Simulation summary

According to vdW-DF-C09, CdGe2I6 (C2/m) has a volume of 33.7 Å³/atom.
According to r2SCAN+rVV10+SOC, Sc4AsSb2Bi (P2/m) has a density of states within about 0.2 eV of the Fermi level of 0.157 states/eV per atom.
According to PET-OMAD-S (machine-learned potential), Sn$_{2}$GePb$_{5}$ (Cmm2, orthorhombic) (ε$_{biax}$ = +2% in the (001) plane) has an energy relative to the unstrained cell of 2.896 meV/atom and a mean in-plane stress, positive in tension of 0.617 GPa.
According to r2SCAN, LaSc2NSe2 (P-3m1) has a formation energy of -1.85 eV/atom.
According to PBEsol, Ba2SrSc4O9 (R-3m) has a bulk modulus of 130 GPa.
According to vdW-DF-cx, NbAu4 (I4/m) has a lowest optical phonon at the zone centre (negative if imaginary) of 86.68 cm⁻¹.
At the PBE0-1/3 level, Mg2SiO4 (Fd-3m) (-2.4% biaxial strain in the (001) plane) shows a computed band gap of 8.94 eV. As measured, unstrained Mg2SiO4 (forsterite, Pnma) has a band gap of 8.7 eV (300 K, normal-incidence specular reflectance).
At the LDA level, rhombohedral Bi$_{2}$Se$_{3}$ (R-3m, rhombohedral) (under uniaxial strain of +1.2% in the [11-20] direction) (remark: without LO-TO splitting) shows a highest zone-center phonon of 179 cm-1. As measured, unstrained Bi2Se3 (R-3m) has a highest zone-centre phonon of 177.7 cm⁻¹ (4 K, Raman scattering).
According to GFN1-xTB (tight binding), rock-salt InAs (Fm-3m, cubic) (ε$_{biax}$ = +2% in the (001) plane) has a volume of 20.3 Å³/atom. Experimentally, unstrained InAs (F-43m) has a volume of 27.79 Å³/atom (diffraction).
At the GW (G0W0 from PBE) level, half-Heusler CoTiSb shows a computed smallest direct gap of 2.084 eV.
At the LDA level, CsLiZnTe2 (I-4m2) shows a hole mass (harmonic mean over directions) of 0.407 m_e.
At the r2SCAN level, AlSiCN (P3m1) (remark: without LO-TO splitting) shows a highest zone-center phonon of 801 cm-1.